First-principles data

According to HSE06@PBE, Li6ZnO4 (space group P42/nmc) (+1.5% biaxial strain in the (001) plane) has a calculated smallest valence-to-conduction band gap at the same k-point of 5.155 eV.

According to PET-MAD-S 1.6 (machine-learned potential), TiRuIrAl (space group P4mm) has a Voigt–Reuss–Hill shear modulus of 113.4 GPa, a VRH Young's modulus of 285.8 GPa, a single-crystal elastic constant C11 of 360.0 GPa, a single-crystal elastic constant C12 of 138.2 GPa, a single-crystal elastic constant C13 of 99.66 GPa and a single-crystal elastic constant C33 of 394.0 GPa.

At the PBEsol level, CdGa2S4 (space group Fd-3m) shows an electron effective mass of 0.26 mₑ. As measured, CdGa2S4 (I-4) has an electron mass of 0.21 m_e (single crystal, along c, 10 K, analysis of measured exciton spectra).

At the r2SCAN level, NbPdGe (space group P4/nmm) shows an enthalpy of formation of -0.3 eV atom⁻¹.

According to PET-OMAD-S (machine-learned potential), MgZnSnO4 (space group Imma) has an average volume per atom of 12 A^3/atom.

According to PBEsol, ordered In0.5Ga0.5Bi (space group P-4m2) has an average volume per atom of 35 A^3/atom.

According to PBEsol, GaAs (space group R-3m) (constrained to the GaP lattice) has a lowest optical phonon frequency at Γ (imaginary shown as negative) of 24.45 cm-1.

According to MEAM (force field), Mn2FeCo (space group P4/mmm) (-1% uniaxial strain along [001]) has an average volume per atom of 12 A^3/atom.

At the rVV10 level, Ge2SbGaTe5 (space group P3m1) shows a ρ of 6.004 g/cm3, a ⟨d_NN⟩ of 2.965 Å, an a of 4.272 Å, a lattice constant c of 17.06 Å and a mean distance between the gallium site and the 6 closest atoms of 3.008 Å.

According to PET-OMAD-S+D3(BJ) (machine-learned potential), TaAs2 (space group C2/m) (-0.8% (010) biaxial strain) has an average volume per atom of 17 A^3/atom.

According to TPSS, W2MoGe2Si4 (space group Cm) (uniaxial strain ∥ [010]: -4.5%) has a calculated band-gap energy of 0.0 eV.

At the PET-OMat-S (machine-learned potential) level, Fe5Co3Mn2 (space group P4/mmm) (remark: without LO-TO splitting) shows a highest phonon wavenumber at q = 0 (without LO–TO splitting) of 282 cm-1.

According to PET-OMat-S (machine-learned potential), lanarkite-type Pb2MoO5 (uniaxial strain ∥ [010]: +1%) has an average volume per atom of 19 A^3/atom. Measurements on unstrained Pb2MoO5 (C2/m) find a volume of 16.98 Å³/atom (diffraction).

At the PBEsol level, CsLiBi2O6 (space group R3) shows an average volume per atom of 15 A^3/atom.

At the PBEsol level, Zn2HfSnO6 (space group R3) (at 4 gigapascals) shows an a of 5.243 Å, a lattice constant c of 14.04 Å, a ρ of 7.807 g/cm3, a ⟨d_NN⟩ of 1.990 Å, a minimum distance from Zn to its nearest neighbors of 1.974 Å and a first-shell Zn bond distance (max.) of 1.986 Å.

According to PBE, baddeleyite-type NbNO (space group P21/c) (uniaxial strain ∥ [001]: -3%) has an average volume per atom of 11 A^3/atom. As measured, unstrained NbNO (P21/c) has a volume of 10.65 Å³/atom (diffraction).

According to PBE+D3(BJ), Ga6N5P (space group P3m1) has a density of states within about 0.4 eV of the Fermi energy of 0.045 states/eV per atom.

At the PET-OMat-S (machine-learned potential) level, CeO2 (space group I41/amd) shows a compression modulus of 119 GPa. As measured, CeO2 (Fm-3m) has a bulk modulus of 220 GPa (powder, high-pressure synchrotron X-ray diffraction).

According to rev-vdW-DF2, ScB3N4 (space group Pmm2) has an enthalpy of formation of -0.5 eV atom⁻¹.

According to PBEsol, PtSi (space group Pnma) (on the lattice of NiSi) has a density of states within about 0.4 eV of the Fermi energy of 0.197 states/eV per atom.

At the r2SCAN level, TaNb3C2N2 (space group I4/mmm) (-1% (001) biaxial strain) shows an a of 4.395 Å, a lattice constant c of 8.931 Å, a ρ of 9.853 g/cm3, a ⟨d_NN⟩ of 2.197 Å, a minimum distance from Nb to its nearest neighbors of 2.197 Å and a first-shell Nb bond distance (max.) of 2.259 Å.

At the MACE-MPA-0+D3(BJ) (machine-learned potential) level, AgAl5Se8 (space group F-43m) (remark: without LO-TO splitting) shows a highest phonon wavenumber at q = 0 (without LO–TO splitting) of 363 cm-1.

According to PBE+U, Pb2VReO6 (space group C2/m) has an average volume per atom of 13 A^3/atom.

According to PBE, KAs4O6I (space group P6/mmm) (+1.5% (0001) biaxial strain) has an electron effective mass of 0.37 mₑ.